Simulation summary

DFT-r2SCAN gives the (151) surface plane of Sc5Ta2B13 (Cmcm, No. 63) an E_vac − E_F of 3.9 eV.
Meep, on r2SCAN with the gap of HSE06 gives BaCu2O4 (I41/a) (gap: HSE06, wavelength: 365, period: 100, width: 30, height: 150) a wire-grid extinction ratio (ER) at λ = 365 nm of 15.3 dB and a transmission of the wire grid at 365 nm of 74 %.
DFT-r2SCAN gives Mg2CoH6 (Cm, No. 8) a calculated E_gap of 0.2 eV.
ensemble Monte Carlo (on r2SCAN's valleys corrected by HSE06) gives NaBeP (P63/mmc, No. 194) an electron drift mobility in the field direction from Monte Carlo simulation of 61 cm² V⁻¹ s⁻¹, an average carrier energy for electrons under a 100 kV/cm applied field of 0.051 eV, a transient electron drift velocity averaged over the initial 50 nm at 100 kV/cm of 0.45 10⁷ cm/s and a v_drift (electrons, F = 100 kV/cm) of 0.47 10⁷ cm/s.
r2SCAN+rVV10 gives the (21-1) surface plane of (C2H6)(CH4)(HCl)2(PClF2) (P1, No. 1) (remark: perhaps lowered by a distortion) a γ_surf of 0.1 J/m^2.
r2SCAN+rVV10 gives PbTi2O6 (C2/m, No. 12) a ρ_calc of 6.16 g/cm^3, an E_compound − E_competing phases of 20 meV/atom and a cohesive energy per atom of 5.91 eV per atom.
r2SCAN+rVV10 predicts that Ag2MgO4 (I41/a, No. 88) has a total magnetic moment per atom of 0.0 μ_B/atom.
In experiments on Pt2Si (I4/mmm), the work function is 5.6 eV. DFT-r2SCAN predicts that the (112) surface plane of alpha-Pt2Si has an E_vac − E_F of 5.2 eV.
Boltzmann equation in PET-MAD, on a structure that the potential relaxed and DFT didn't predicts that Pt3SnO8 (R-3m, No. 166) (temperature: 300) has a wave-like tunneling fraction of κ_L at 300 K from the Boltzmann transport equation with a machine learning potential of 0.72 %, a 4ph share of the total scattering rate of heat-carrying phonons at 300 K (phonon BTE with an ML potential) of 3.0 %, a thermal-conductivity-weighted median phonon mean free path at 300 K from the BTE with a machine-learning interatomic potential of 187.9 nm, a 300 K lattice thermal conductivity (LTC) along a from the Peierls–Boltzmann equation using a machine-learned potential of 49.09 W/m-K, a κ_lat along the b axis at 300 K from the phonon Boltzmann equation with a machine-learned potential of 49.09 W/m-K and a phonon thermal conductivity along the c axis at 300 K from the BTE with an ML potential of 43.07 W/m-K.
r2SCAN+rVV10 gives the (210) surface of BiIn4Te3 (Pm-3m) a γ_surf of 0.5 J/m^2.
DFT-r2SCAN gives the (110) surface of Cs2RbHf3Ge3SbO16 (Cc) (remark: may be polar) a γ_surf of 0.8 J/m^2.
HSE06 with spin-orbit coupling gives YBiB15C11N15H26Te3 (P1, No. 1) a HSE06 Rashba fraction of the CBM spin texture of 100 %, a proportion of conduction band edge spin polarization along one axis, HSE06 hybrid functional of 52 %, a HSE06 overall share of conduction-band-edge spins along a single axis of 52 %, a valley splitting energy at the top of the valence band with the HSE06 hybrid functional of 0.000 meV and an offset of the smallest direct gap above the band gap from the HSE06 hybrid functional with spin-orbit interaction of 0.02 eV.
DFT-r2SCAN gives Mg2VIr3 (P4/mmm) a shear modulus μ of 90 GPa and a modulus of elasticity in tension of 232 GPa.
Meep, on r2SCAN+rVV10 with the gap of G₀W₀@r2SCAN gives stibiotantalite (TaSbO4) (gap: G0W0, wavelength: 193, period: 100, width: 30, height: 150) a wire-grid extinction ratio (ER) at λ = 193 nm of 36.7 dB and a transmission of the wire grid at 193 nm of 20 %.
r2SCAN+rVV10 gives Mg3Te2I2 (Pmn21, No. 31) a heat of formation of -1.0 eV per atom.
DD-r2SCANH with spin-orbit coupling gives In3AlGeSiAs4 (Cm) a DD-r2SCANH minimum direct gap minus fundamental gap of 0.00 eV.
DFT-r2SCAN predicts that SrOs2Be2 (I4/mmm) has a cell volume per atom of 18 Å3/atom.
derived from AMSET without the carriers' screening of phonons (r2SCAN's bands fitted to HSE06's, with spin-orbit coupling), and from the phonons' Boltzmann equation (r2SCAN) predicts that Zn3Sb2Se6 (I-43m, No. 217) (temperature: 300) has a peak n-type ZT at 900 K with the lattice thermal conductivity scaled from 300 K of 0.42.
As measured, Ga2Se3 (α, sphalerite, F-43m) has a smallest direct gap of 2.1 eV. DFT-HSE06 gives Ga2Se3 (C2/m, No. 12) a calculated lowest direct bandgap of 2.91 eV, a ρ_calc of 4.00 g/cm^3 and an E_compound − E_competing phases of 26 meV/atom.
r2SCAN+rVV10 predicts that InSi2P (Pmn21) has a shear modulus μ of 48 GPa and a modulus of elasticity in tension of 120 GPa.
r2SCAN+rVV10 gives the (100) surface of Li2MgCd4SiTe8 (I-4m2) an IP of 5.5 eV.
DFT-r2SCAN gives Mg2NbB6 (P6/mmm, No. 191) a heat of formation of -0.4 eV per atom.
DFT-r2SCAN gives the (0001) surface plane of Ca2Pd3Zn (R-3m, No. 166) an E_vac − E_F of 2.8 eV.
strained cells' stresses (r2SCAN+rVV10) gives AgZn2GaTe4 (I-42m, No. 121) (temperature: 900, bands: hse06, carriers: electrons, doping: 19) a longitudinal (P-wave) modulus fed into AMSET of 78 GPa.
DFT-r2SCAN gives Sc4SiSe3 (I4/mmm, No. 139) a heat of formation of -1.6 eV per atom.
When ScNbO4 (monoclinic wolframite-type, P2/c) is measured, the band gap is 4.8 eV (powder, UV-vis diffuse reflectance). DFT-r2SCAN predicts that ScNbO4 (P-421m, No. 113) (no spin) has a calculated lowest direct bandgap of 3.26 eV.
the Boltzmann equation for a metal (r2SCAN, scaled by Ziman's formula, with PBEsol's spin-orbit correction) predicts that TiSiTe (I4/mmm, No. 139) has a phonon-limited resistivity at 77 K from the Ziman formula (r2SCAN, including any spin-orbit correction) of 2.90 uOhm cm.
vdW-DF3-opt2 predicts that HgTc2O8 (P-3, No. 147) has a heat of formation of -1.3 eV per atom.
r2SCAN+U gives K2Cu2(SeO3)3 (C2/m, No. 12) a cell volume per atom of 14 Å3/atom.
HSE06+D3 predicts that PtGa2Te4 (I4/m, No. 87) has a calculated E_gap of 1.2 eV.
r2SCAN+rVV10 predicts that SrPo4Te3 (P3121, No. 152) has a total magnetic moment per atom of 0.0 μ_B/atom.
AMSET without the carriers' screening of phonons (r2SCAN's bands fitted to HSE06's, with spin-orbit coupling) gives Ag2MgGeTe4 (I-42m) (temperature: 300, bands: hse06, carriers: holes, doping: 19) a hole mobility at 300 K (AMSET) of 190 cm² V⁻¹ s⁻¹, an AMSET hole mobility along the second-best axis at 300 K of 214 cm² V⁻¹ s⁻¹, a polar optical phonon (POP) fraction of intrinsic hole scattering at 300 K of 95 %, a hole POP scattering rate at 300 K (undoped crystal) of 19.5 per ps, a hole mobility at p = 10¹⁹ cm⁻³ and 300 K (AMSET) of 87 cm² V⁻¹ s⁻¹ and an AMSET electrical conductivity at 300 K for a hole concentration of 10¹⁹ cm⁻³ of 139 S/cm.